With r²SCAN+D3(BJ), we obtain for barium lanthanum hafnium oxide (BaLa2HfO6) in R3 a mean atomic volume of 16.7 A^3/atom. With HISS, we obtain for BeSiP2 in Pna21 a mean atomic volume of 16.5 A^3/atom. Calculations on calcium lanthanum nickel arsenide (CaLaNi2As2) in P-3m1 with HSE yield a mean atomic volume of 19.8 A^3/atom. With PET-OMat-S (machine-learned potential), we obtain for the Au-Mg-Zn compound AuMg3Zn2 in Amm2 a mean atomic volume of 17.7 A^3/atom. Calculations on Heusler ZrNi2Ga in Fm-3m with PET-OMat-S (machine-learned potential) yield a mean atomic volume of 14.2 A^3/atom. When ZrNi2Ga (Fm-3m) is measured, the volume is 14.21 Å³/atom (diffraction). Calculations on TaAl4 in I4/m with SOGGA yield a mean atomic volume of 15.9 A^3/atom. Calculations on VSnS2Te2 in P3m1 with DFT-LDA (remark: doubtful) yield a mean atomic volume of 22.7 A^3/atom. With r²SCAN, we obtain for indium aluminum phosphide (InAl2P3) in Imm2 (pressure: 4 GPa) a mean atomic volume of 21.1 A^3/atom. Calculations on 10H-SiC in P3m1 (pressure: 8 GPa) with optB86b-vdW yield a mean atomic volume of 10.1 A^3/atom. In the lab, SiC (P3m1) at ambient pressure shows a volume of 10.34 Å³/atom (diffraction). Calculations on PbFCl-type BiOBr with r²SCAN+D3(BJ) yield a mean atomic volume of 21.0 A^3/atom. Measurements on it find a volume of 20.64 Å³/atom (diffraction). With HSE, we obtain for In4AlN2Sb3 in R3m a mean atomic volume of 25.0 A^3/atom. With r²SCAN, we obtain for chalcopyrite ZnSiP2 in I-42d a mean atomic volume of 18.9 A^3/atom. Calculations on titanium nickel germanide (TiNiGe) in Pnma (+0.75% isotropic strain within the (001) plane) with GGA-PBEsol yield a mean atomic volume of 13.6 A^3/atom. With r²SCAN, we obtain for the V-Pd compound VPd5 in Cmmm a mean atomic volume of 14.7 A^3/atom. With PET-OMat-S (machine-learned potential), we obtain for beta-ZrSi in Cmcm a mean atomic volume of 17.7 A^3/atom. Experiment gives it a volume of 17.49 Å³/atom (diffraction). With GGA-PBEsol, we obtain for bismuth selenide (Bi2Se3) in R-3c a mean atomic volume of 30.8 A^3/atom. Experiment gives Bi2Se3 (R-3m) a volume of 28.38 Å³/atom (diffraction).